DFT results

Within r2SCAN+D3(BJ), Bi substituting for Si in Cd2GeSiO6 [R3] (1 in 4) is found to have a calculated maximum bandgap in the neighbourhood of the Fermi energy of 1.036 eV and a calculated ε(lowest unoccupied) − ε(highest occupied) of 0.000 eV.

Within PBE, Ge2Si5 [Cm] is found to have a calculated maximum bandgap in the neighbourhood of the Fermi energy of 0.511 eV and a calculated ε(lowest unoccupied) − ε(highest occupied) of 0.511 eV.

As measured, WSSe (P3m1) has an optical gap of 1.84 eV (film, 1 layer, photoluminescence band centre). A neutral sulfur antisite on the selenium site (SSe) (site 4 of 4) in WSSe [P3m1] (36-atom supercell) was studied in GFN1-xTB (tight binding), where its calculated maximum bandgap in the neighbourhood of the Fermi energy equals 1.002 eV and its calculated ε(lowest unoccupied) − ε(highest occupied) equals 1.002 eV.

Within HSE06, a substitutional germanium impurity at the silicon site (GeSi) (site 3 of 3) in PbSiC2 [P3m1] (1-in-12 replacement) is found to have a calculated maximum bandgap in the neighbourhood of the Fermi energy of 0.668 eV and a calculated ε(lowest unoccupied) − ε(highest occupied) of 0.668 eV.

A neutral antimony antisite on the bismuth site (SbBi) (site 1 of 2) in a sheet of Bi2InSbTe6 (20-atom supercell) was studied in HSE06@PBE, where its calculated maximum bandgap in the neighbourhood of the Fermi energy equals 0.636 eV and its calculated ε(lowest unoccupied) − ε(highest occupied) equals 0.636 eV.

ordered Mg0.5Cd0.5TiO3 [R3] was studied in PBEsol, where its calculated maximum bandgap in the neighbourhood of the Fermi energy equals 3.158 eV and its calculated ε(lowest unoccupied) − ε(highest occupied) equals 3.158 eV.

Within HSE06@PBE, Ga substituting for Li in Li3NbS4 [P-43m] (8.33% Ga) is found to have a calculated maximum bandgap in the neighbourhood of the Fermi energy of 2.531 eV and a calculated ε(lowest unoccupied) − ε(highest occupied) of 2.531 eV.

Within PBEsol+D3, a neutral oxygen vacancy defect (VO) in BaSb2O6 [P-31m] (27-atom supercell) is found to have a calculated maximum bandgap in the neighbourhood of the Fermi energy of 1.591 eV and a calculated ε(lowest unoccupied) − ε(highest occupied) of 1.591 eV.

In the lab, undoped ZnGeN2 (Pna21) shows a band gap of 3.2 eV (powder, diffuse reflectance at room temperature). A substitutional silicon impurity at the nitrogen site (SiN) (next to 1 Ge and 3 Zn) in ZnGeN2 [R3m] ((0001) biaxial strain ε_∥ = -0.8% (ordered-cell indexing), 1 of 14 sublattice sites) was studied in HSE06 (remark: doubtful: the moment doesn't fit the electron count, so bands are partly filled on this k-mesh), where its calculated maximum bandgap in the neighbourhood of the Fermi energy equals 0.954 eV, its calculated ε(lowest unoccupied) − ε(highest occupied) equals 0.000 eV, its net spin magnetization integrated over the cell equals 1.25 Bohr magnetons and its max. atomic spin moment m_s equals 0.258 Bohr magnetons.

Experiment gives undoped ZnS (zincblende, F-43m) a band gap of 3.66 eV (300 K). Within PBEsol+D3, a neutral S vacancy in ZnS [I-4m2] (under -1.2% of biaxial strain in the (001) plane, 32-atom cell) is found to have a calculated maximum bandgap in the neighbourhood of the Fermi energy of 2.122 eV and a calculated ε(lowest unoccupied) − ε(highest occupied) of 2.122 eV.

A substitutional bismuth impurity at the tin site (BiSn) in ordered Sn0.5Si0.25Ge0.25O2 [Immm] (12.5% Bi doping) was studied in PBE, where its calculated maximum bandgap in the neighbourhood of the Fermi energy equals 0.728 eV and its calculated ε(lowest unoccupied) − ε(highest occupied) equals 0.000 eV.

Rb substituting for K (14-fold site) in K2H4PN [Pm] (1 in 8) was studied in HSE06@PBE, where its calculated maximum bandgap in the neighbourhood of the Fermi energy equals 3.044 eV and its calculated ε(lowest unoccupied) − ε(highest occupied) equals 3.044 eV.

ZrGeO4 [F222] (+1.5% biaxial strain in the (110) plane, indexed on the ordered cell) was studied in HSE06@PBE, where its calculated maximum bandgap in the neighbourhood of the Fermi energy equals 4.840 eV and its calculated ε(lowest unoccupied) − ε(highest occupied) equals 4.840 eV.

Within PBE0, ordered SnS1.5Se0.5 [P3m1] is found to have a calculated maximum bandgap in the neighbourhood of the Fermi energy of 1.930 eV and a calculated ε(lowest unoccupied) − ε(highest occupied) of 1.930 eV.

Experimentally, undoped NiF2 (P42/mnm) has a band gap of 9.0 eV. A neutral fluorine interstitial (F(i)) in rutile NiF2 [P4_2/mnm] (24-atom supercell) was studied in PBE0 (remark: doubtful), where its calculated maximum bandgap in the neighbourhood of the Fermi energy equals 2.739 eV.

Within PBE, a substitutional boron impurity at the carbon site (BC) (site 5 of 5) in Hf2Si3C5 [P3m1] (1-in-15 replacement) is found to have a calculated maximum bandgap in the neighbourhood of the Fermi energy of 0.822 eV and a calculated ε(lowest unoccupied) − ε(highest occupied) of 0.000 eV.

Within LDA, a sheet of MoAsBr is found to have a calculated maximum bandgap in the neighbourhood of the Fermi energy of 0.722 eV and a calculated ε(lowest unoccupied) − ε(highest occupied) of 0.722 eV.

Within LDA, Pb substituting for Na in K2NaAlF6 [Fm-3m] (1 in 4) (remark: doubtful: the moment doesn't fit the electron count, so bands are partly filled on this k-mesh) is found to have a calculated maximum bandgap in the neighbourhood of the Fermi energy of 5.871 eV and a calculated ε(lowest unoccupied) − ε(highest occupied) of 0.000 eV.

A neutral scandium vacancy defect (VSc) (site 1 of 3) in YSc5N6 [C2/m] (24-atom supercell) was studied in PBEsol, where its calculated maximum bandgap in the neighbourhood of the Fermi energy equals 0.528 eV and its calculated ε(lowest unoccupied) − ε(highest occupied) equals 0.000 eV.

A substitutional tin impurity at the aluminum site (SnAl) in ordered Ga0.5Al0.5As0.25P0.75 [Fmm2] (1-in-8 replacement) was studied in MS2, where its calculated maximum bandgap in the neighbourhood of the Fermi energy equals 1.630 eV and its calculated ε(lowest unoccupied) − ε(highest occupied) equals 0.000 eV.

ordered Sn0.5Si0.5O2 [Cmmm] was studied in HSE06@PBE, where its calculated maximum bandgap in the neighbourhood of the Fermi energy equals 3.666 eV and its calculated ε(lowest unoccupied) − ε(highest occupied) equals 3.666 eV.

In the lab, undoped CdSnO3 (Pnma) shows a band gap of 3.0 eV (powder). Within PBE, a neutral cadmium vacancy defect (VCd) in CdSnO3 [C2/m] (30-atom supercell) is found to have a calculated maximum bandgap in the neighbourhood of the Fermi energy of 0.824 eV and a calculated ε(lowest unoccupied) − ε(highest occupied) of 0.000 eV.

Within PBE0@PBE, Mg2LaTaO6 [R-3] is found to have a calculated maximum bandgap in the neighbourhood of the Fermi energy of 6.905 eV and a calculated ε(lowest unoccupied) − ε(highest occupied) of 6.905 eV.

Experimentally, undoped AlF3 (R-3c) has a band gap of 11.0 eV (approximate value). Within HSE06@PBE, a neutral aluminum vacancy defect (VAl) in rhombohedral AlF3 (32-atom supercell) is found to have a calculated maximum bandgap in the neighbourhood of the Fermi energy of 8.512 eV, a calculated ε(lowest unoccupied) − ε(highest occupied) of 0.625 eV, a net spin magnetization integrated over the cell of 3 Bohr magnetons and a max. atomic spin moment m_s of 0.329 Bohr magnetons.

In the lab, undoped SiO2 (amorphous, fused silica) shows a band gap of 8.9 eV. Within r2SCAN, a neutral oxygen vacancy defect (VO) (site 4 of 8) in SiO2 [P1] (24-atom supercell) is found to have a calculated maximum bandgap in the neighbourhood of the Fermi energy of 5.536 eV and a calculated ε(lowest unoccupied) − ε(highest occupied) of 5.536 eV.

A substitutional silver impurity at the zinc site (AgZn) (site 1 of 2) in Zn2HfSnO6 [R3] (25% Ag doping) was studied in PBE, where its calculated maximum bandgap in the neighbourhood of the Fermi energy equals 1.689 eV and its calculated ε(lowest unoccupied) − ε(highest occupied) equals 0.000 eV.

InAl2P2As [P3m1] was studied in PBE0, where its calculated maximum bandgap in the neighbourhood of the Fermi energy equals 2.780 eV and its calculated ε(lowest unoccupied) − ε(highest occupied) equals 2.780 eV.

MgZn2S3 [P3m1] was studied in HSE06@PBE, where its calculated maximum bandgap in the neighbourhood of the Fermi energy equals 3.538 eV and its calculated ε(lowest unoccupied) − ε(highest occupied) equals 3.538 eV.

In experiments on GaAl2N3 (alloy, P63mc), the band gap is 4.87 eV (film, optical transmittance and reflectance). A substitutional scandium impurity at the aluminum site (ScAl) (site 2 of 4) in GaAl2N3 [Cm] (1-in-12 replacement) was studied in HSE06, where its calculated maximum bandgap in the neighbourhood of the Fermi energy equals 4.554 eV and its calculated ε(lowest unoccupied) − ε(highest occupied) equals 4.554 eV.

A neutral Hf-on-Sn antisite (site 2 of 2) in HfSnO4 [Cm] (36-atom cell) was studied in PBEsol, where its calculated maximum bandgap in the neighbourhood of the Fermi energy equals 2.925 eV and its calculated ε(lowest unoccupied) − ε(highest occupied) equals 2.925 eV.

A substitutional zinc impurity at the aluminum site (ZnAl) in AlTaO4 [Cmmm] (1-in-4 replacement) was studied in PBE, where its calculated maximum bandgap in the neighbourhood of the Fermi energy equals 2.176 eV and its calculated ε(lowest unoccupied) − ε(highest occupied) equals 0.000 eV.

Within PBE, a substitutional phosphorus impurity at the oxygen site (PO) (next to 5 Ca and 1 Cd) in Ca3CdO4 [Cmmm] (1-in-16 replacement) is found to have a calculated maximum bandgap in the neighbourhood of the Fermi energy of 1.342 eV and a calculated ε(lowest unoccupied) − ε(highest occupied) of 0.000 eV.